{"formula": "orthorhombic Mg2ZnO3", "sg": "Cmc21, no. 36", "xc": "rigid-ion Morse (force field)", "atomic volume [Å³ per atom]": 11.9}
{"formula": "MgTi4Rh5", "sg": "P4/mmm", "xc": "r²SCAN", "atomic volume [Å³ per atom]": 14.8}
{"formula": "tetragonal Pt2Pd3Cu", "sg": "P4/mmm, no. 123", "xc": "HSE06", "atomic volume [Å³ per atom]": 14.5}
{"formula": "trigonal ordered In0.5Al0.5N", "sg": "P3m1, no. 156", "xc": "PET-OMat-S (machine-learned potential)", "atomic volume [Å³ per atom]": 13.3}
{"formula": "titanium(IV) oxide-II", "sg": "Pbcn, no. 60", "xc": "PBEsol", "atomic volume [Å³ per atom]": 10.2, "lab value": "TiO2 (P42/mnm): volume 10.39 Å³/atom (diffraction)"}
{"formula": "monoclinic Mg2ZnHgTe4", "sg": "Pm, no. 6", "xc": "r²SCAN", "atomic volume [Å³ per atom]": 32.8}
{"formula": "tetragonal IrCuZnGa", "sg": "I-4m2, no. 119", "xc": "r²SCAN", "atomic volume [Å³ per atom]": 13.3}
{"formula": "monoclinic RbInPo", "sg": "P21/m, no. 11", "xc": "PBEsol", "atomic volume [Å³ per atom]": 40.8}